Simulation summary

| Crystal | Symmetry | Case | Method | Remark | Volume [Å³ per atom] | measured |
|---|---|---|---|---|---|---|
| ordered Si$_{0.5}$Ge$_{0.5}$ | #12 | under 2 GPa pressure | HSE12 | - | 20.8 | - |
| AlGa$_{2}$P$_{2}$Sb | #44 | - | BEEF-vdW | - | 23.8 | - |
| GaBNSb | #156 | +1.2% equibiaxial strain in (0001) | r2SCAN | - | 15.4 | - |
| PbB2SnO6 | R-3 | +3% uniaxial strain along [0001] | LAK | - | 12.6 | - |
| WLuO$_{4}$ | #13 | +2.4% equibiaxial strain in (010) | BEEF-vdW | - | 12.7 | - |
| AgAsSe | #62 | - | r2SCAN | - | 25.6 | - |
| NiPt$_{2}$Co | #10 | - | PBEsol | - | 13.1 | - |
| Au$_{6}$PdIn | #139 | - | r2SCAN | - | 17.5 | - |
| HfMgP₂ | R3̄m | - | LDA | - | 17.9 | - |
| Y$_{2}$La$_{2}$TeSe$_{3}$At$_{4}$ | #8 | - | HSE06+D3(BJ) | - | 35.8 | - |
| InAl4N2As3 | R3m | - | HSE06 | - | 18.5 | - |
| TaAlBa$_{2}$O$_{6}$ | #225 | - | MACE-MPA-0+D3(BJ) (machine-learned potential) | - | 12.8 | - |
| HfTi5C3N3 | P4mm | - | HSE06 | - | 10.1 | - |
| Ba3TiSn2O9 | P-3m1 | - | SevenNet-l3i5 (machine-learned potential) | - | 14.1 | - |
| VInO$_{4}$ | #63 | - | PBEsol | - | 13.5 | volume 13.53 Å³/atom (diffraction) |
| Ti2PtPd | P4/mmm | - | EAM (force field) | - | 16.3 | - |
| GaPdLaN | #129 | - | PET-OMAD-S (machine-learned potential) | - | 17.3 | - |
| ZnCuAg$_{2}$ | #12 | - | r2SCAN | - | 15.1 | - |
| GeZr3O8 | I-42m | - | PET-MAD-S 1.6+D3(BJ) (machine-learned potential) | - | 10.9 | volume 10.91 Å³/atom (diffraction) |
| BiCoS | #31 | - | PBEsol | - | 17.6 | - |
| BiNa$_{2}$KBr$_{6}$ | #146 | -0.8% equibiaxial strain in (0001) | HSE06 | - | 34.4 | - |
| CsFr$_{3}$At$_{4}$ | #229 | - | HSE06 | - | 55.0 | - |
| CaBiBS4 | C2/m | - | r2SCAN | - | 24.0 | - |
| In$_{2}$GeSb$_{2}$Te$_{7}$ | #164 | - | r2SCAN+rVV10 | - | 31.1 | - |
| MgAl2SnO6 | R3 | +1.5% biaxial strain in the (0001) plane | r2SCAN | - | 9.9 | - |
| LiRbGeF$_{6}$ | #149 | - | PBEsol+D3(BJ) | - | 15.2 | - |
| PdNi$_{5}$Na$_{4}$ | #8 | - | HISS | doubtful | 20.3 | - |
| MoB$_{3}$ | #166 | - | r2SCAN+SOC | - | 9.1 | - |
| AlAgCsFrCl$_{6}$ | #216 | - | PBEsol+SOC | - | 26.0 | - |
| Pd$_{3}$W | #69 | - | PBEsol | - | 14.5 | - |
| ordered Al$_{0.5}$In$_{0.5}$S | #166 | - | PBEsol | - | 19.8 | - |
| InMnAgS$_{3}$ | #1 | +1% equibiaxial strain in (001) | Hartree-Fock | - | 27.5 | - |